CrRuFeAl (F-43m) / LAK / density of states within about 0.2 eV of the Fermi level 0.843 states/eV per atom / mean Fermi velocity 2.523 10⁵ m/s / spin polarisation near the Fermi level -20.79 % / largest spin moment on one atom 2.818 μB
Zr6C2N (P-31m, No. 162) / WC / density of states within about 0.2 eV of the Fermi level 0.971 states/eV per atom
V3SnGe5 (C2, No. 5) / SOGGA11 / density of states within about 0.2 eV of the Fermi level 0.642 states/eV per atom
hafnon (HfSiO4), -1% uniaxial strain along [001] / r2SCAN meta-GGA / energy relative to the unstrained cell 1.515 meV/atom / uniaxial stress, positive in tension -4.282 GPa
ScNiGa (P-62m, No. 189), +3% uniaxial strain along [1-100], other dimensions held / vdW-DF2 (remark: doubtful) / density of states within about 0.2 eV of the Fermi level 0.773 states/eV per atom
VMoPt4 (Pmmm, No. 47) / MACE-MPA-0 (machine-learned potential) / volume 15.1 Å³ per atom
Y4Ni4Ga (C2/m) / r2SCAN+rVV10 / density of states within about 0.2 eV of the Fermi level 0.747 states/eV per atom
CdClI (P21/m, No. 11), +1.2% uniaxial strain along [001] / HSE06+D3 / lattice constant a 6.855 Å / lattice constant b 4.098 Å / lattice constant c 7.038 Å / density 4.644 g/cm³ / mean distance to the nearest neighbour 2.759 Å / shortest distance from Cd to its first shell of neighbours 2.667 Å
K2InSbI6 (R3, No. 146) / HSE06 hybrid DFT / mean electron effective mass 0.30 electron masses
Mn5Ga2Ge (I-4m2, No. 119), +2% biaxial strain in the (001) plane / DFT (PBEsol) (remark: not the ground state; doubtful: the cells may be in different spin or electronic states, so their differences needn't come from the stated change) / density of states within about 0.4 eV of the Fermi level 0.683 states/eV per atom / largest spin moment on one atom 2.842 μB / energy relative to the unstrained cell -93.52 meV/atom / mean in-plane stress, positive in tension 2.284 GPa
LaRhH6 (R-3m, No. 166) / DFT (PBEsol) / volume 8.8 Å³ per atom
CdHg4SeTe4 (Imm2, No. 44), -2% biaxial strain in the (001) plane / Stillinger-Weber (force field) / energy relative to the unstrained cell 4.470 meV/atom / mean in-plane stress, positive in tension -1.104 GPa
Ru7PtNi2 (P3m1, No. 156) / DFT (PBEsol) / formation energy 0.08 eV per atom
Pd7Tl (Fm-3m, No. 225) / r2SCAN+D3(BJ) / density of states within about 0.2 eV of the Fermi level 1.319 states/eV per atom
CsZn4Sb2As (P4/mmm, No. 123) / DFT (PBEsol) / calculated band gap 0.00 eV
Cs4Pb4I3Cl9 (Pm), +1% biaxial strain in the (100) plane / HSE06 hybrid DFT / mean electron effective mass 0.85 electron masses
Co6Ru (C2/m, No. 12) / DFT (PBEsol) / density of states within about 0.2 eV of the Fermi level 1.442 states/eV per atom / spin polarisation near the Fermi level -32.95 % / largest spin moment on one atom 1.710 μB
CdHgSe2 (P-4m2, No. 115) / TM / formation energy -0.32 eV per atom
Ge3Sn5 (Fmm2) / DFT (PBEsol) / formation energy 0.04 eV per atom
Fe5Si (C2/m, No. 12), no spin / DFT (PBEsol) / density of states within about 0.2 eV of the Fermi level 1.596 states/eV per atom / energy relative to the ferromagnetic start 122.4 meV per Fe atom
AgHgSI (Pmma), +2.4% biaxial strain in the (001) plane / WC / calculated smallest direct gap 1.292 eV
Bi4S3Te3 (Cm), -3% biaxial strain in the (0001) plane / r2SCAN+D3(BJ) / lattice constant a 7.048 Å / lattice constant b 4.069 Å / lattice constant c 20.59 Å / density 7.444 g/cm³ / mean distance to the nearest neighbour 2.930 Å / shortest distance from Te to its first shell of neighbours 2.988 Å
Ba3Bi2O7 (I4/mmm, No. 139), +3% biaxial strain in the (001) plane / r2SCAN meta-GGA / volume 18.4 Å³ per atom
Ti6NbAl5 (P2/m, No. 10) / r2SCAN meta-GGA / density of states within about 0.4 eV of the Fermi level 0.770 states/eV per atom
V3Nb3Ge2Si (P-62m, No. 189), spins alternating (0001) planes / r2SCAN meta-GGA / lattice constant a 6.803 Å / lattice constant c 3.412 Å / density 7.346 g/cm³ / mean distance to the nearest neighbour 2.546 Å
Cd4ZnHgS6 (P1, No. 1) / r2SCAN meta-GGA / volume 24.5 Å³ per atom
B2 TaRu (Pm-3m, No. 221), at 3 GPa / r2SCAN-L / volume 15.7 Å³ per atom [observed: TaRu (Pm-3m) at ambient pressure: volume = 16.19 Å³/atom (diffraction)]
Ba6Sr5CaMg4 (C2/m, No. 12), +2% biaxial strain in the (010) plane / MACE-MPA-0 (machine-learned potential) / energy relative to the unstrained cell 2.512 meV/atom / mean in-plane stress, positive in tension 0.412 GPa
PtNi7 (P-6m2, No. 187), +2.4% biaxial strain in the (0001) plane / r2SCAN meta-GGA / density of states within about 0.2 eV of the Fermi level 1.345 states/eV per atom / spin polarisation near the Fermi level -77.71 % / largest spin moment on one atom 0.838 μB / mean in-plane stress, positive in tension 6.464 GPa
cubic Mn3B7O13Br, spins up-up-down / TASK / net magnetic moment 0.21 μB per atom
In5GaSb6 (P3m1) / r2SCAN+D4 (remark: doubtful: it includes the strain energy of another functional's geometry) / formation energy -0.19 eV per atom
Cu4NiSi2S7 (C2, No. 5), at 1.5 GPa / HSE06 hybrid DFT / largest spin moment on one atom 1.479 μB